Calculated properties

DFT-PBEsol run on LaBiFe2O6 (space group R32), FM finished: formation energy = -1.88 eV/atom
DFT-PBEsol run on ScTaNb2Mn2 (space group Imm2), under 5 GPa finished: longest distance from Ta to its first shell of neighbours = 3.135 Å, change in volume = -2.553 %
SevenNet-l3i5 (machine-learned potential) run on ErYAg6 (space group R-3m) (remark: without LO-TO splitting) finished: highest zone-center phonon = 151 cm-1
DFT-PBEsol run on zinc-blende Si0.5Ge0.5, -1% uniaxial strain parallel to [111] finished: volume = 21.3 Å³/atom
DFT-PBE run on Ti3S2 (space group R32) finished: formation energy = -0.95 eV/atom
MS2 run on Si2GeSn (space group P-4m2), -2% biaxial strain in the (001) plane finished: volume = 23.5 Å³/atom
rev-vdW-DF2 run on MoSn2S3Se3 (space group P3m1) (remark: doubtful) finished: density of states within about 0.2 eV of the Fermi level = 0.244 states/eV per atom
DFT-PBE run on Zn4InScO7 (space group P63/mmc), +3% (0001) biaxial strain finished: volume = 13.3 Å³/atom
rVV10 run on TiSnS3Se (space group P3m1) finished: volume = 22.7 Å³/atom
SevenNet-l3i5 (machine-learned potential) run on TaCrCN (space group R3m) finished: lowest optical phonon at the zone centre (negative if imaginary) = -90.14 cm⁻¹
DFT (LDA) run on PdCrO2 (space group C2/m), -1.5% uniaxial strain along [010] finished: lattice constant a = 4.755 Å, lattice constant b = 2.845 Å, lattice constant c = 6.250 Å, density = 7.704 g/cm³, mean distance to the nearest neighbour = 1.939 Å, shortest distance from Cr to its first shell of neighbours = 1.925 Å
DFT-PBEsol run on ordered GaP0.5As0.5 (space group P3m1) finished: shear modulus (Hill average) = 48.04 GPa, Young's modulus (Hill average) = 119.3 GPa, elastic constant C11 = 149.2 GPa, elastic constant C12 = 45.57 GPa, elastic constant C13 = 35.84 GPa
DFT-PBE run on cubic CsPbF3 (space group Pm-3m) finished: formation energy = -2.50 eV/atom
LAK run on rock-salt InN (space group Fm-3m) finished: volume = 13.0 Å³/atom [experimental value: InN (P63mc): volume 15.39 Å³/atom (diffraction)]
PW91 run on MnFe3 (space group Pmm2), -1.6% biaxial strain in the (010) plane finished: density of states within about 0.2 eV of the Fermi level = 1.103 states/eV per atom, mean Fermi velocity = 3.159 10⁵ m/s, energy relative to the unstrained cell = 13.18 meV/atom, mean in-plane stress, positive in tension = -11.87 GPa
DFT-PBEsol run on ordered Ge0.25Si0.75O2 (space group P2/m), +2% (010) biaxial strain finished: hole mass (harmonic mean over directions) = 1.326 m_e, energy relative to the unstrained cell = 8.965 meV/atom, mean in-plane stress, positive in tension = 8.284 GPa
SevenNet-0 (machine-learned potential) run on Sc2PbZrO6 (space group P4/mmm) finished: lowest optical phonon at the zone centre (negative if imaginary) = -280.7 cm⁻¹
DFT-r2SCAN run on PtSn4 (space group Ccce) finished: density of states within about 0.2 eV of the Fermi level = 0.278 states/eV per atom
GFN1-xTB (tight binding) run on ordered Ga0.5Al0.5P (space group P3m1), -2% uniaxial strain parallel to [11-20] finished: energy relative to the unstrained cell = 2.924 meV/atom, uniaxial stress, positive in tension = -2.182 GPa
PET-OMat-S (machine-learned potential) run on TbCoAgB2 (space group I-4m2) finished: formation energy = -0.06 eV/atom
MACE-MPA-0 (machine-learned potential) run on TiNb (space group Pm-3m) finished: volume = 17.6 Å³/atom
PBE0@PBE run on GeZn2O3 (space group P63mc) finished: calculated smallest direct gap = 2.973 eV
DFT (LDA) run on ordered Si0.5Ge2.5N4 (space group Pm), -2.4% (001) biaxial strain (remark: doubtful) finished: hole mass (harmonic mean over directions) = 5.254 m_e
PET-OMat-S+D3(BJ) (machine-learned potential) run on Sr2ZrTiO6 (space group Fm-3m), -2% biaxial strain in the (111) plane finished: volume = 12.8 Å³/atom